DFT results

When rhombohedral ordered TiPtGe₀.₆Si₀.₄ [R3m] ((0001)-plane biaxial strain: +2.4%) is calculated with DFT-PBEsol, the harmonic average of the effective mass of holes over crystal directions is 0.670 m_0, the strain energy is 18.29 meV atom⁻¹ and the mean in-plane stress (negative in compression) is 7.099 GPa.

When orthorhombic AuCuSn₂ [Imm2] is calculated with DFT-PBEsol, the N(E_F) is 0.282 states/eV per atom.

When cubic ordered Ge₀.₁₂₅Si₀.₈₇₅ [P4̄3m] ((001)-plane biaxial strain: -2.25%) is calculated with DFT-PBE, the calculated minimum direct energy gap is 0.202 eV.

When trigonal K₃Ta₂NbO₉ [P3̄m1] is calculated with SevenNet-l3i5 (machine-learned potential), the G_H is 109.8 GPa, the Hill-averaged Young's modulus is 274.1 GPa, the elastic stiffness constant C11 is 319.5 GPa, the elastic stiffness constant C12 is 99.07 GPa, the elastic stiffness constant C13 is 125.2 GPa and the elastic stiffness constant C33 is 293.4 GPa.

We ran r²SCANh on hexagonal ordered In₀.₅Ga₀.₅Te [P6̄m2] and found that its calculated energy gap is 0.82 eV.

We ran r²SCAN+rVV10 on rhombohedral Al₅BN₆ [R3] and found that its cell volume per atom is 9.5 Å³ per atom.

When InAuSb2 [P3m1] is calculated with SevenNet-l3i5 (machine-learned potential) (remark: doubtful: it relaxed to a cell whose proportions differ from the given one's by over 8%; without LO-TO splitting), the highest phonon wavenumber at q = 0 (without LO–TO splitting) is 161 1/cm.

When thiospinel CuFeCr₄S₈ is calculated with MACE-MPA-0 (machine-learned potential) (remark: not the ground state), the cell volume per atom is 17.4 Å³ per atom. Experimentally, it has a volume of 17.36 Å³/atom (diffraction).

When NaCl-type SrSe (under an applied pressure of 1 GPa) is calculated with CHGNet 0.3.0+D3(BJ) (machine-learned potential), the cell volume per atom is 29.4 Å³ per atom. In the lab, SrSe (Fm-3m) at ambient pressure shows a volume of 30.23 Å³/atom (diffraction).

When rutile GeO2 [P42/mnm] (-1% biaxial strain in the (001) plane) is calculated with CHGNet 0.3.0 (machine-learned potential), the strain energy is 2.057 meV atom⁻¹ and the mean in-plane stress (negative in compression) is -3.463 GPa.

When orthorhombic FeCoF₄ [Cmmm] (under uniaxial strain of -0.8% in the [010] direction) is calculated with vdW-DF-C09, the net spin moment is 0.25 μB per atom.

We ran DFT (LDA) on orthorhombic TiNbVN₃ [Imm2] and found that its net spin moment is 0.00 μB per atom.

When HgCd2Zn2S5 [R3m] (+3% biaxial strain in the (0001) plane, other dimensions held) is calculated with DFT-PBE, the harmonic average of the effective mass of holes over crystal directions is 0.273 m_0, the strain energy is 14.87 meV atom⁻¹ and the mean in-plane stress (negative in compression) is 3.361 GPa.

We ran DFT (LDA) on a sheet of MoS₂ (uniaxially strained by +0.5% along a shortest lattice vector) and found that its electron affinity χ is 4.19 eV.

We ran DFT-r2SCAN on Ta4Co6RhCu [Cm] (at 3 GPa) and found that its density of electronic states g(E) within roughly 0.4 eV on either side of the Fermi level is 1.068 states/eV per atom, its spin polarisation in the vicinity of the Fermi level is -9.20 % and its maximum local spin moment is 1.615 Bohr magnetons.

When Zr₂CS MAX phase (+2.4% (112̄0) biaxial strain, out-of-plane dimension fixed) is calculated with DFT-PBEsol, the calculated energy gap is 0.00 eV. Experiment gives unstrained Zr2CS (211 MAX phase, hexagonal, P63/mmc) a band gap of 0 eV (metallic, no gap).

When orthorhombic TiSiO₄ [Pmma] ((001)-plane biaxial strain: +1.5%) is calculated with vdW-DF-cx (remark: doubtful), the harmonic average of the effective mass of holes over crystal directions is 1.311 m_0.

We ran RPBE on cubic perovskite SrCoO₃ [Pm3̄m] ((001)-plane biaxial strain: +0.5%) and found that its density of electronic states g(E) within roughly 0.2 eV on either side of the Fermi level is 0.699 states/eV per atom, its spin polarisation in the vicinity of the Fermi level is -75.55 % and its maximum local spin moment is 1.761 Bohr magnetons. As measured, SrCoO3 (cubic perovskite, Pm-3m) has an ordered moment of 2.5 μB (single crystal, for Co, high-pressure synthesis).

We ran DFT-r2SCAN on TlBiS2 [R-3m] (at 1 GPa) and found that its melting temperature is 1129 K. Experimentally, TlBiS2 (R-3m) at ambient pressure has a melting point of 740 °C.

We ran PW91 on MgTiO3 [R-3] (on the lattice of MgSiO3) and found that its calculated energy gap is 3.57 eV. Experimentally, unstrained MgTiO3 (geikielite, R-3) has a band gap of 3.7 eV.

When tetragonal SrZnF₄ [P4/mmm] is calculated with DFT (LDA) (remark: doubtful), the harmonic average of the effective mass of holes over crystal directions is 1.790 m_0.

When monoclinic Cs₃Bi₇Se₁₂ [Cm] (under uniaxial strain of +2% in the [100] direction) is calculated with DFT-PBE, the harmonic average of the effective mass of holes over crystal directions is 0.299 m_0.

We ran DFT (LDA) on wurtzite InP [P6₃mc] and found that its θ_D from the mean sound velocity is 298.4 K. Experimentally, InP (zincblende, F-43m) has a Debye temperature of 321 K (0 K).

When tetragonal WReO₆ [P4/mmm] (under an applied pressure of 3 GPa) is calculated with vdW-DF-cx, the cell volume per atom is 13.4 Å³ per atom.